PET-OMat-S (machine-learned potential) gives Nb3V3Mn2 in R3m a formation energy of -0.05 eV per atom. r2SCAN gives AlIn5PAs5 in Pm a formation energy of -0.42 eV per atom. PBEsol gives SrCaPd4As4 in C2/m a formation energy of -0.78 eV per atom. PBE+D3(BJ) predicts that RbBiS2 in R-3m (remark: doubtful: it includes the strain energy of another functional's geometry) has a formation energy of -0.92 eV per atom. PBE gives Mn2CrCo in Pmm2 a formation energy of 0.05 eV per atom. PBEsol gives AlGa3N3As in Cm a formation energy of -0.42 eV per atom. r2SCAN predicts that ZrSeTe in R3m (remark: doubtful: it includes the strain energy of another functional's geometry) has a formation energy of -1.16 eV per atom. PBEsol predicts that TiWO5 in Pmc21 has a formation energy of -2.39 eV per atom. PBEsol gives Cs2TiBr3I3 in R3m a formation energy of -1.52 eV per atom. PBE predicts that TaMo3Se8 in Imm2 (remark: doubtful: it includes the strain energy of another functional's geometry) has a formation energy of -0.68 eV per atom. PBE predicts that Sr2IrCoO6 in I4/m has a formation energy of -1.67 eV per atom. AM05 predicts that PtTiSi2 in Pmn21 has a formation energy of -0.66 eV per atom. MACE-MPA-0 (machine-learned potential) gives eta2-AlCu in C2/m a formation energy of -0.21 eV per atom. Experimentally, it has a formation enthalpy of -39.9 kJ/mol (η2). r2SCAN gives Ti2Al3C4 in P63/mmc a formation energy of -0.57 eV per atom. r2SCAN gives ThRu2 in Fd-3m a formation energy of -0.31 eV per atom. Measurements on it find a formation enthalpy of -86.5 kJ/mol (give or take 0.017, by direct synthesis calorimetry). PET-OMat-S (machine-learned potential) predicts that Y2AlN3 in R3 has a formation energy of -1.41 eV per atom. PBE gives Sm3CoPt2In3 in P-6 a formation energy of -0.72 eV per atom. r2SCAN gives SrCaZr2O6 in Imm2 a formation energy of -3.62 eV per atom. SevenNet-l3i5 (machine-learned potential) gives Sn2Pb3Si3 in P3m1 a formation energy of 0.32 eV per atom. LDA gives LaTaO4 in P2/c (remark: doubtful: it includes the strain energy of another functional's geometry) a formation energy of -3.56 eV per atom. r2SCAN gives Li5PS4Cl2 in Amm2 a formation energy of -1.42 eV per atom. PBE+U gives CsNa2FeO3 in Pmmn a formation energy of -1.53 eV per atom. PBE predicts that Co2Cr3MnC4 in Cmcm has a formation energy of 0.30 eV per atom. PBE predicts that Zr5FeSn3 in P63/mcm has a formation energy of -0.51 eV per atom.